Benchmark for B2 PrZn

Volume
- calculated, r2SCAN meta-GGA: 25.32 Å³/atom
- calculated, DFT (PBE): 25.66 Å³/atom
- measured: 24.72 Å³/atom (diffraction)
- measured: 25.16 Å³/atom (diffraction)
- measured: 25.00 Å³/atom (diffraction)